Computed values

When Ti3Al (space group P63/mmc) (-2.25% biaxial strain in the (0001) plane) is calculated with MACE-MPA-0 (machine-learned potential), the softest optical mode frequency at q = 0 (negative if unstable) is 126.2 cm^-1.
We ran DFT (PBE) on BaAl2HfO6 (space group R32) and found that its ρ<sub>calc</sub> is 6.912 g/cm³, its average nearest-neighbor distance is 2.016 Å, its unit cell dimension a is 5.401 Å, its lattice parameter c is 13.29 Å and its ⟨d⟩ from the Hf site to its 3 NNs is 2.068 Å.
When ordered AlSe<sub>0.25</sub>S<sub>0.75</sub> (space group P3m1, trigonal) is calculated with PBE+D3(BJ), the static dielectric constant is 8.1.
When NaLiMg2F6 (space group Amm2) (-1% biaxial strain in the (100) plane) is calculated with WC, the calculated smallest direct gap is 7.239 eV.
We ran DFT (r2SCAN) on CsCo<sub>2</sub>As<sub>2</sub> (space group I4/mmm, tetragonal) and found that its unit cell dimension a is 3.783 Å, its lattice parameter c is 15.05 Å, its ρ<sub>calc</sub> is 6.176 g/cm³ and its average nearest-neighbor distance is 2.560 Å.
When TiO2 (space group P3221) is calculated with mBJ, the calculated smallest direct gap is 4.398 eV. When TiO2 (anatase, I41/amd) is measured, the smallest direct gap is 3.5 eV.
When TiNbGe<sub>2</sub>Si<sub>2</sub> (space group C2, monoclinic) is calculated with DFT (r2SCAN), the enthalpy of formation is -0.42 eV/atom.
We ran DFT (r2SCAN) on LaBiSc2O6 (space group No. 164) and found that its conduction-band effective mass is 0.53 m_0.
When GaAlAsSb (space group P3m1, trigonal) (+3.6% [1-100] uniaxial strain) is calculated with PET-MAD-S 1.6 (machine-learned potential) (remark: without LO-TO splitting), the highest-frequency Γ mode without LO–TO splitting is 351 cm^-1.
We ran DFT (LDA) on fcc titanium and found that its density of electronic states g(E) within roughly 0.2 eV on either side of the Fermi level is 1.585 states/eV per atom and its average electron speed at the Fermi level is 3.773 10⁵ m/s.
We ran DFT (PBEsol) on ordered Si<sub>0.5</sub>Ge<sub>0.5</sub> (space group P-6m2, hexagonal) and found that its unit cell dimension a is 3.902 Å, its lattice parameter c is 6.442 Å, its ρ<sub>calc</sub> is 3.937 g/cm³, its average nearest-neighbor distance is 2.378 Å, its shortest Si nearest-neighbour distance is 2.363 Å and its d<sub>max</sub> from Si to its first coordination shell is 2.394 Å.
We ran DFT (LDA) on ordered Ga<sub>0.5</sub>Al<sub>0.5</sub>N (space group Cm, monoclinic) and found that its calculated energy band gap is 3.12 eV.
When Ru<sub>2</sub>PtNi (space group P3m1, trigonal) (-1.5% (0001) biaxial strain) is calculated with DFT (r2SCAN), the unit cell dimension a is 2.668 Å, the lattice parameter c is 8.542 Å, the ρ<sub>calc</sub> is 14.38 g/cm³, the average nearest-neighbor distance is 2.570 Å, the shortest Pt nearest-neighbour distance is 2.648 Å and the d<sub>max</sub> from Pt to its first coordination shell is 2.784 Å.
We ran PET-OMat-S (machine-learned potential) on Be2Ir4GaAl (space group R-3m) and found that its K<sub>0</sub> is 236 GPa.
We ran PET-OMat-S (machine-learned potential) on FeAl2F9 (space group P-3m1) (-1% biaxial strain in the (0001) plane) and found that its cell volume per atom is 12.9 Å³/atom.
When WTiC<sub>2</sub> (space group P-6m2, hexagonal) is calculated with SCAN, the average electron speed at the Fermi level is 6.336 10⁵ m/s.
When ilmenite-type manganese metagermanate (-3.6% [0001] uniaxial strain) is calculated with SevenNet-l3i5 (machine-learned potential), the cell volume per atom is 10.7 Å³/atom. Experiment gives unstrained MnGeO3 (Pbca) a volume of 12.07 Å³/atom (diffraction).
When TaNb<sub>2</sub>AsO<sub>10</sub> (space group Pm, monoclinic) (-1% [010] uniaxial strain) is calculated with DFT (r2SCAN), the hole effective mass m<sub>h</sub>* harmonically averaged over directions is 1.739 m_0, the E<sub>strain</sub> is 0.987 meV/atom and the σ<sub>uniaxial</sub> (tensile > 0) is -2.209 GPa.
We ran AM05 on ZrN (space group P63/mmc) (-0.5% uniaxial strain along [0001]) and found that its cell volume per atom is 11.7 Å³/atom. Measurements on unstrained ZrN (Fm-3m) find a volume of 11.99 Å³/atom (diffraction).
When GdPtHgCd (space group F-43m, cubic) (+0.8% [111] uniaxial strain) is calculated with DFT (PBE), the magnetic moment per atom is 1.79 Bohr magnetons per atom.
We ran DFT (PBE) on HfWN<sub>2</sub> (space group P-6m2, hexagonal) (-0.8% [0001] uniaxial strain) and found that its density of electronic states g(E) within roughly 0.2 eV on either side of the Fermi level is 0.325 states/eV per atom, its E<sub>strain</sub> is 0.733 meV/atom and its σ<sub>uniaxial</sub> (tensile > 0) is -2.523 GPa.
We ran DFT (PBE) on Ga3N2As (space group Imm2) and found that its unit cell dimension a is 3.482 Å, its unit-cell parameter b is 10.51 Å, its lattice parameter c is 4.929 Å, its ρ<sub>calc</sub> is 5.744 g/cm³, its average nearest-neighbor distance is 2.061 Å and its shortest As nearest-neighbour distance is 2.380 Å.
We ran DFT (PBE) on V3ReS8 (space group No. 25) and found that its magnetic moment per atom is 0.12 Bohr magnetons per atom.
When Al<sub>4</sub>P<sub>2</sub>AsSb (space group R3m, rhombohedral) is calculated with DFT (PBE), the enthalpy of formation is -0.42 eV/atom.
We ran DFT (PBE) on Ba3Ti2SnO9 (space group Cmm2) (remark: doubtful) and found that its hole effective mass m<sub>h</sub>* harmonically averaged over directions is 1.171 m_0.
We ran DFT (LDA) on Mg<sub>2</sub>CdZnS<sub>4</sub> (space group Pm, monoclinic) and found that its conduction-band effective mass is 0.18 m_0.
When Zr<sub>4</sub>Fe<sub>6</sub>CoSi<sub>6</sub> (space group Im-3m, cubic) is calculated with DFT (PBE), the magnetic moment per atom is 0.29 Bohr magnetons per atom.
We ran PET-OMAD-S+D3(BJ) (machine-learned potential) on BeCd4Se2Te3 (space group Cm) (+2% uniaxial strain along [001]) and found that its E<sub>strain</sub> is 0.995 meV/atom and its σ<sub>uniaxial</sub> (tensile > 0) is 0.606 GPa.
When ordered Ga<sub>0.5</sub>Al<sub>0.5</sub>Sb (space group P3m1, trigonal) is calculated with DFT (LDA), the calculated smallest direct gap is 0.235 eV.
We ran WC on TiSn<sub>3</sub>S<sub>4</sub>Se<sub>4</sub> (space group C2/m, monoclinic) (-1.2% [001] uniaxial strain) and found that its density of electronic states g(E) within roughly 0.4 eV on either side of the Fermi level is 0.284 states/eV per atom.
When In6P5As (space group C222) (+1.2% biaxial strain in the (001) plane) is calculated with DFT (r2SCAN), the conduction-band effective mass is 0.06 m_0.
We ran MACE-MPA-0 (machine-learned potential) on LuGaGe (space group P-6m2, hexagonal) and found that its cell volume per atom is 19.6 Å³/atom.